1. Hg2PbSSe2 (P3m1): HSE06 calculated lowest direct bandgap 0.682 eV, hole effective mass (harmonic mean over directions) 0.247 m_0
2. Ag3PS4 (Pmn21), +0.5% biaxial strain in the (100) plane: GW (G0W0@r2SCAN) calculated lowest direct bandgap 2.110 eV; vs measured: unstrained Ag3PS4 (Pmn21): band gap 2.43 eV (powder, diffuse reflectance)
3. HfAuAl (F-43m), +1% biaxial strain in the (001) plane, other dimensions held: DD-r2SCANH calculated lowest direct bandgap 1.130 eV
4. Mg3HgS4 (P-43m), ε_biax = +1% in the (110) plane: PBEsol+D4 calculated lowest direct bandgap 1.873 eV